First-principles data

crystal	symmetry	case	theory	result	experimental value
Sr3SiS4	Pmmm, No. 47	-	r²SCAN	density 3.40 g/cm³; E_hull (compound itself excluded from the hull) 318 meV atom⁻¹; E_coh 4.44 eV atom⁻¹	-
lanthanum cobalt oxide (LaCoO3)	C2/c, No. 15	-	r2SCANh	calculated smallest direct gap 1.93 eV; density 7.19 g/cm³; E_hull (compound itself excluded from the hull) -34 meV atom⁻¹	LaCoO3 (R-3c): band gap 0.3 eV (at an unstated temperature, by optical conductivity); LaCoO3 (perovskite, R-3c): density 7.3 g/cm³ (from unit-cell volume)
LiCu2AsS4	I-42m, No. 121	bands: hse06, direction: fastest, kelvin: 300, field: 100, length: 50	ensemble Monte Carlo (on r2SCAN's valleys corrected by HSE06)	electron drift mobility in the field direction from Monte Carlo simulation 35 cm²/(V s)	-
KAl2(PO4)2F·4H2O	Pba2	-	r²SCAN	r2SCAN high-frequency relative permittivity 2.36	-
Ta6Mo5Fe (001) surface	Immm, No. 71	-	r²SCAN	γ_surf 2.83 J/m^2	-
MnCr2O4	Fd-3m	-	r2SCAN+U	magnetization M 0.14 μB/atom	saturation moment per atom 0.1714 μB (net low-temperature moment based on neutron diffraction)
h-ferrosoferric oxide	Cmcm, No. 63	start: HSE06	spin-polarised G0W0@HSE06	energy of the lowest unoccupied d state relative to the CBM (G0W0 on HSE06) 0.00 eV	-
Pd5InAs	P4/mmm	-	r2SCAN+rVV10	formation energy per atom -0.53 eV atom⁻¹	-